* ScFeO3 in R3m, No. 160: revTPSS density of electronic states g(E) within roughly 0.2 eV on either side of the Fermi level 0.533 states/eV per atom, spin polarization near the Fermi level -65.83 %, maximum spin magnetic moment on a single atom 2.285 μB [experiment: ScFeO3 (R3c): ordered moment 3.71 μB (for Fe, 5 K, neutron powder diffraction)]
* MnFeNi2 in C2/m, No. 12: rSCAN (remark: not the ground state) density of electronic states g(E) within roughly 0.2 eV on either side of the Fermi level 0.940 states/eV per atom, Fermi velocity averaged over the Fermi surface 2.914 10⁵ m/s, spin polarization near the Fermi level -68.06 %, maximum spin magnetic moment on a single atom 3.439 μB
* ordered CoGe0.4Si0.6 in P4/mmm, No. 123: GGA-PBEsol density of electronic states g(E) within roughly 0.2 eV on either side of the Fermi level 0.626 states/eV per atom, spin polarization near the Fermi level -25.58 %, maximum spin magnetic moment on a single atom 0.560 μB
* TiPtZn2 in Fm-3m, No. 225: PW91 (remark: doubtful) density of electronic states g(E) within roughly 0.2 eV on either side of the Fermi level 0.621 states/eV per atom
* L11 NiCu, -2.4% uniaxial strain along [1-100], other dimensions held: rev-vdW-DF2 density of electronic states g(E) within roughly 0.2 eV on either side of the Fermi level 0.754 states/eV per atom, Fermi velocity averaged over the Fermi surface 3.856 10⁵ m/s
* NiAgSi4 in P4/mmm, No. 123, at 6 GPa: GGA-PBE (remark: doubtful) density of electronic states g(E) within roughly 0.2 eV on either side of the Fermi level 0.378 states/eV per atom
* TiTaN2 in P4/mmm, +3% biaxial strain in the (001) plane: TPSS density of electronic states g(E) within roughly 0.2 eV on either side of the Fermi level 0.461 states/eV per atom
* B2 osmium monosilicide, +3% shear strain between [110] and [001]: r²SCAN (remark: doubtful) density of electronic states g(E) within roughly 0.2 eV on either side of the Fermi level 0.133 states/eV per atom
* TiMoN2 in P-6m2: DFT-LDA density of electronic states g(E) within roughly 0.2 eV on either side of the Fermi level 0.521 states/eV per atom
* MoPt in P4/mmm: DFT-LDA density of electronic states g(E) within roughly 0.2 eV on either side of the Fermi level 0.867 states/eV per atom, Fermi velocity averaged over the Fermi surface 4.609 10⁵ m/s
* Zr3Mo3Bi2 in R32, No. 155: revPBE (remark: doubtful) density of electronic states g(E) within roughly 0.2 eV on either side of the Fermi level 0.623 states/eV per atom
* Sr2NiCoO6 in P4/mmm, No. 123, -2.4% biaxial strain in the (100) plane: GGA-PBEsol density of electronic states g(E) within roughly 0.2 eV on either side of the Fermi level 0.821 states/eV per atom, spin polarization near the Fermi level -76.15 %, maximum spin magnetic moment on a single atom 1.785 μB, strain energy E_s 12.50 meV per atom, average in-plane normal stress (+ tensile, − compressive) -7.607 GPa